Calculated properties

We ran PBEsol on Pd8Sn3 (C2/m) and found that its average volume per atom is 15.9 Å³/atom.
When Ta11W (Cmmm) is calculated with r2SCAN, the average volume per atom is 17.9 Å³/atom.
When Sr6Ca6SnSi5 (P-6) is calculated with vdW-DF3-opt2, the average volume per atom is 30.2 Å³/atom.
We ran PBEsol on Zr4Al (I4/mmm) and found that its average volume per atom is 21.0 Å³/atom.
We ran HSE06 on ZnAlSbSe (R3m, #160) and found that its average volume per atom is 26.4 Å³/atom.
We ran HSE06 on MgCoNi2B (P4/mmm, #123) and found that its average volume per atom is 10.9 Å³/atom.
We ran PET-MAD-S 1.6+D3(BJ) (machine-learned potential) on SiF4 (C2/c, #15) and found that its average volume per atom is 14.1 Å³/atom. Measurements on SiF4 (I-43m) find a volume of 15.83 Å³/atom (diffraction).
When MgCdZn5O7 (R3m, #160) is calculated with r2SCAN, the average volume per atom is 12.4 Å³/atom.
When LiCd2AlSe4 (I-4, #82) is calculated with PBEsol, the average volume per atom is 25.2 Å³/atom.
When Ta2Si5C4Ge3 (R3m) (at 1 GPa) is calculated with PBEsol, the average volume per atom is 14.3 Å³/atom.
When WMo2S2Se4 (Cm) (-3.6% biaxial strain in the (001) plane) is calculated with HSE06+D3, the average volume per atom is 18.5 Å³/atom.
When BaGa4O7 (Pmn21, #31) (+0.5% equibiaxial strain in (001)) is calculated with r2SCAN, the average volume per atom is 14.4 Å³/atom.
When CrBiTe2 (R-3m, #166) (pressure: 4.5 GPa) is calculated with PBEsol, the average volume per atom is 25.6 Å³/atom.
We ran rev-vdW-DF2 on Sn3SSe3Te2 (P3m1) (P3m1 order with 0% unlike pairs) and found that its average volume per atom is 27.3 Å³/atom.
We ran r2SCAN+D3(BJ) on NbMoSe4 (Pmma, #51) and found that its average volume per atom is 21.2 Å³/atom.
We ran r2SCAN on Mg3SeTe2 (P-3m1, #164) and found that its average volume per atom is 24.3 Å³/atom.
When NbMo3Se6Te2 (P3m1, #156) is calculated with r2SCAN+D3(BJ), the average volume per atom is 22.0 Å³/atom.
When UFe2Si2 (I4/mmm, #139) is calculated with PBEsol, the average volume per atom is 13.9 Å³/atom.
When V6PdPt (Pm-3, #200) is calculated with revTPSS, the average volume per atom is 13.5 Å³/atom.
We ran PET-OMat-S (machine-learned potential) on MoPtGa (Cmmm, #65) (-1% strain applied along the [100] axis) and found that its average volume per atom is 15.5 Å³/atom.
We ran LDA on CTe2 (R-3m) and found that its average volume per atom is 29.9 Å³/atom.
We ran r2SCAN on MgCdZn2Te4 (Amm2, #38) and found that its average volume per atom is 31.4 Å³/atom.
We ran r2SCAN+SOC on ZrAgZn (P-62m, #189) and found that its average volume per atom is 18.2 Å³/atom.
We ran r2SCAN on Ru2RhAl (P4/mmm, #123) and found that its average volume per atom is 13.7 Å³/atom.
We ran r2SCAN on Ca2CuGe2 (C2/m) (-0.5% uniaxial strain along [100]) and found that its average volume per atom is 21.2 Å³/atom.
When Ag2Cu5 (C2/c) is calculated with EAM (force field), the average volume per atom is 13.7 Å³/atom.
We ran PBEsol on GdAuGe (P63/mmc, #194) and found that its average volume per atom is 21.0 Å³/atom.
We ran rev-vdW-DF2 on NbW3S7Se (P3m1, #156) and found that its average volume per atom is 18.5 Å³/atom.
When Fe2Pd3Pt2Ni (Amm2, #38) is calculated with PBEsol, the average volume per atom is 13.5 Å³/atom.
When URuGa5 (P4/mmm, #123) is calculated with r2SCAN, the average volume per atom is 18.1 Å³/atom.
When Zr3NbAl2C2 (P3m1, #156) is calculated with HSE12, the average volume per atom is 16.4 Å³/atom.
When CdHfF6 (R-3, #148) (pressure: 6 GPa) is calculated with r2SCAN, the average volume per atom is 13.2 Å³/atom.